When CaPt5Ga2 in Immm is calculated with r²SCAN, the volume is 17.3 Å³/atom.
We ran r²SCAN on Zr₈Co₃Pd in C222 and found that its volume is 19.0 Å³/atom.
In experiments on CuO (C2/c), the volume is 9.85 Å³/atom (diffraction). We ran r2SCAN+U on CuO in C2/m and found that its volume is 9.8 Å³/atom.
We ran r2SCAN+U on Cu₆CoF₁₂ in P1̄ and found that its volume is 11.6 Å³/atom.
When Hf₆RuGa₂ in P6̄2m is calculated with r²SCAN, the volume is 19.6 Å³/atom.
We ran r²SCAN on BaAuGa in P2₁3 and found that its volume is 28.2 Å³/atom.
When Na2U2ZrS6 in C2/m is calculated with r²SCAN, the volume is 24.6 Å³/atom.
When TaNbSe₃ in Ama2 is calculated with r2SCAN+rVV10, the volume is 21.5 Å³/atom.
When Rb₃CaMn₂F₉ in P3̄m1 is calculated with r2SCAN+U, the volume is 16.0 Å³/atom.
We ran r2SCAN+U on LaTi₄(PO₄)₆ in P1 and found that its volume is 12.9 Å³/atom.
We ran r2SCAN+U on SrMg14NiO16 in Pmmm and found that its volume is 9.9 Å³/atom.
When HfNiRhCu in Pmmm is calculated with r²SCAN, the volume is 13.8 Å³/atom.
We ran r2SCAN+rVV10 on Hg2SnF6 in P-1 and found that its volume is 16.0 Å³/atom.
We ran r2SCAN+rVV10 on C15H13N3OS2 in P-1 and found that its volume is 10.5 Å³/atom.
When La₂Mg₆Si₃ in P6̄2m is calculated with r²SCAN, the volume is 23.1 Å³/atom.
When LiPtInO₄ in Imma is calculated with r²SCAN, the volume is 12.4 Å³/atom.